DFT results

## MgGeN2 (R3m)
PBEsol results
calculated band gap E$_{g}$: 0.2 eV
experiment: MgGeN2 (Pna21): band gap = 4.28 eV (film, optical transmittance)

## L12 LaPb$_{3}$ (Pm$\bar{3}$m, #221), +2% (001) biaxial strain, out-of-plane dimension fixed
r²SCAN results
mean density of states in a window of roughly ±0.2 eV centred on E$_{F}$: 0.653 states/eV per atom
strain energy E$_{s}$: 7.844 meV atom⁻¹
average in-plane stress (tensile positive): 1.979 GPa